DFT results

At the r²SCAN level, ScMgAgAl (F-43m, cubic) shows a cell volume per atom of 18.9 A^3/atom.
At the r²SCAN level, Hf4N3 (R3m, rhombohedral) shows a number of electrons outside the atoms per formula unit of 0.15.
According to r²SCAN+rVV10, Ta2NbSe6 (C2/m, monoclinic) has a Ta 5d orbital occupancy per atom of 3.8, a Nb 4d orbital occupancy per atom of 4.2, a mean energy of the filled niobium 4d states measured from the Fermi level of -2.90 eV, a Se 4p orbital occupancy per atom of 4.3 and a mean energy of the filled selenium 4p states measured from the Fermi level of -3.39 eV.
At the r²SCAN level, Sc6Mn2Zn (Immm) shows a formation enthalpy of -0.07 eV/atom.
According to r²SCAN, Cs4SrCd3F12 (Im-3m, cubic) has a valence-band separation Ev1 − Ev2 of 0.38 eV.
According to r²SCAN+rVV10, AuNb4Te8 (R-3m, rhombohedral) has a free-carrier plasma frequency of 2.45 eV, a Fermi velocity vF (rms) of 3.37 ×10⁵ m/s, a ρλ of 29.8 ×10⁻¹⁶ Ω m², a ħω_p,min of 1.37 eV, a largest principal plasma frequency of 2.84 eV and a product of bulk resistivity and mean free path (ρ0λ) along the optimal axis of 23.0 ×10⁻¹⁶ Ω m².
According to r²SCAN+rVV10, HgSe (Pm-3n, cubic) has a minimum mercury–selenium bond distance d_min of 2.68 angstrom.
According to r²SCAN+rVV10, C18H20CdN6O8 (P-1, triclinic) has an average Bader volume per Cd atom of 15.2 Å^3, an average Bader volume per C atom of 9.1 Å^3, an average Bader volume per O atom of 17.1 Å^3, an average Bader volume per N atom of 12.8 Å^3 and an average Bader volume per H atom of 3.8 Å^3.
At the HSE06 level, Cd6SnO8 (Fm-3m) shows a calculated minimum direct band gap of 1.44 eV, a calculated electronic band gap Eg with SOC included of 1.43 eV and a calculated SOC-corrected minimum direct gap of 1.43 eV.
According to r²SCAN, LaSc2P3 (P-3m1, trigonal) has a N_5d(EF) of La in states/(eV·La atom) of 0.12, a N_4f(EF) of La in states/(eV·La atom) of 0.027, a N_3d(EF) of Sc in states/(eV·Sc atom) of 0.087 and a N_3p(EF) of P in states/(eV·P atom) of 0.085.
At the r²SCAN+U+rVV10 level, RbKCuCl4 (P21/m, monoclinic) shows a zz component of the Rb electric-field-gradient tensor in its principal axis system of 1.49 ×10²¹ V/m², an asymmetry parameter η of the Rb EFG tensor of 0.81, a modulus of the rubidium nuclear quadrupole coupling e²Qq/h of 4.82 MHz, a max. NQR freq. (Rb) of 2.66 MHz, a zz component of the K electric-field-gradient tensor in its principal axis system of -1.12 ×10²¹ V/m² and an asymmetry parameter η of the K EFG tensor of 0.59.
At the HSE06 level, NiMnIO6 (C2/c, monoclinic) shows a calculated minimum direct band gap of 1.33 eV and a calculated electronic band gap Eg with SOC included of 1.24 eV.
According to r²SCAN, Ca8Zn2Ga (Cm, monoclinic) has a calculated Eg of 0.00 eV.
At the r²SCAN+rVV10 level, AgGaP2S6 (Pbca, orthorhombic) shows a conduction-band effective mass along b of 0.40 m_e, a c-axis electron effective mass of 0.76 m_e and a me* along a of 1.1 m_e.
According to r²SCAN, TiNbSi2P2 (P4mm, tetragonal) has a bulk resistivity times mean free path along the axis where the product is largest of 59.7 ×10⁻¹⁶ Ω m².
At the r²SCAN level, BaPt2Cd4 (P42/mnm, tetragonal) shows a bulk resistivity times mean free path along the axis where the product is largest of 21.8 ×10⁻¹⁶ Ω m².
As measured, LiNbO3 (R3c) has a refractive index of 2.2 (at 1500 nm, in the basal plane). According to r²SCAN shifted to the HSE06 gap, LiNbO3 (C2/c) has a refractive index at 589 nm at 14° to the c axis of 1.94, a refractive index along the b axis at 589 nm of 2.11 and a principal refractive index at 589 nm (11° from a) of 2.11.
At the r²SCAN shifted to the HSE06 gap level, BiHgOS (C2) shows a long-wavelength refractive index of 2.88, an electronic contribution to the dielectric constant of 8.30, an index of refraction n for 589 nm light of 3.23, a long-wavelength birefringence of 0.496, a refractive-index anisotropy at 589 nm of 0.640 and an optical absorption edge at 1 μm⁻¹ (direct transitions only) of 2.53 eV.
Measurements on AgInS2 (R-3m) find a volume of 19.76 Å³/atom (diffraction). According to r²SCAN, AgInS2 (R3m) has a cell volume per atom of 21.9 A^3/atom.
At the HSE06 level, Eu(NH3)2(BH4)2 (Pbcn, orthorhombic) shows a calculated minimum direct band gap of 3.43 eV.
According to r²SCAN, Pd2PtAg (R3m, rhombohedral) has a site-averaged Pt spin moment (incl. induced contributions) of 0.26 Bohr magnetons.
At the r²SCAN level, RhPt4 (R-3m, rhombohedral) shows a K0 of 258 GPa.
According to r²SCAN, CuAuS4 (P2/c, monoclinic) has a G-modulus of 30.8 GPa, a Young's modulus of 77.5 GPa, a Poisson's ratio σ of 0.26, a calculated density of 5.65 g/cm³, a bulk modulus of elasticity of 46.2 GPa and a universal anisotropy index A^U of 1.8.
According to r²SCAN+rVV10, Sr3P (R-3m, rhombohedral) has an ε″ (interband, 3 eV) of 3.9 and an ε″ (interband, 5 eV) of 3.2.